DFT results

Compound & Space group & Case & Method & Remark & Result & measured \\
\hline
Ba2CaTi3O9 & P-3m1 & - & r2SCAN+rVV10 & - & me* 0.61 mₑ & - \\
FeCl2 & C2/m & +3% biaxial strain in the (001) plane, other dimensions held & rev-vdW-DF2 & not the ground state & theoretical E_gap 0.00 eV & - \\
Ag2CuSn & Pmn21 & - & r2SCAN & - & average volume per atom 17.3 Å³/atom & - \\
TaMnB4 & R3m & -1% biaxial strain in the (0001) plane & PBE & - & net magnetic moment μ 0.22 μB per atom & - \\
GeC & No. 166 & at 6 GPa & GFN1-xTB (tight binding) & doubtful: it relaxed to a cell whose proportions differ from the given one's by over 8% & average volume per atom 15.5 Å³/atom & - \\
MoS2 & - & two-dimensional (2D) nanosheet & PBEsol & - & theoretical min. direct gap 1.816 eV & - \\
Ti2Ga2SnGe & No. 99 & +0.5% uniaxial strain along [110] & SevenNet-l3i5 (machine-learned potential) & - & strain energy per atom 0.116 meV atom⁻¹; axial stress under uniaxial loading (tensile positive) 0.403 GPa & - \\
W2Ti2Si3Ge & No. 25 & +2% biaxial strain in the (010) plane, other dimensions held & revPBE & - & theoretical E_gap 0.00 eV & - \\
SnSi2 & No. 191 & - & PW91 & - & density of states N(E) averaged over approximately EF ± 0.2 eV 0.595 states/eV per atom; mean Fermi speed 9.983 10⁵ m/s; total energy with respect to the I41/amd structure 155.9 meV atom⁻¹ & - \\
Sn3C2 & R3m & - & rev-vdW-DF2 & - & average volume per atom 19.8 Å³/atom & - \\
AuBr & - & two-dimensional (2D) nanosheet & revPBE+D3(BJ) & - & me* 2.70 mₑ & - \\
V2SSe3 & P-3m1 & - & LDA & - & density of states N(E) averaged over approximately EF ± 0.4 eV 0.667 states/eV per atom; spin polarisation near the Fermi level -8.82 %; maximum local spin moment 0.605 μB & - \\
IrNiSi & No. 216 & on the lattice of CoNiSi & PBEsol & - & net magnetic moment μ 0.00 μB per atom & - \\
LiNbWO6 & No. 146 & - & PBE & - & lattice parameter a 5.248 Å; c-axis length 13.73 Å; theoretical density 5.774 g/cm³; mean nearest-neighbour distance 1.884 Å & - \\
In & No. 221 & - & r2SCAN & - & average volume per atom 28.1 Å³/atom & In (I4/mmm): volume = 25.49 Å³/atom (diffraction) \\
cubic perovskite CsCdF3 & - & +3.6% uniaxial strain along [001], other dimensions held & r2SCAN & - & me* 0.43 mₑ & - \\